Calculated properties

* In₂GeSiO₇ (Cm), (001) plane strained biaxially by +2%: SevenNet-0 (machine-learned potential) volume 13.2 Å³ per atom
* rhombohedral AlF₃, external pressure of 6 GPa: PET-OMAD-S+D3(BJ) (machine-learned potential) volume 9.5 Å³ per atom [experiment: AlF3 (R-3c) at ambient pressure: volume = 10.92 Å³/atom (diffraction)]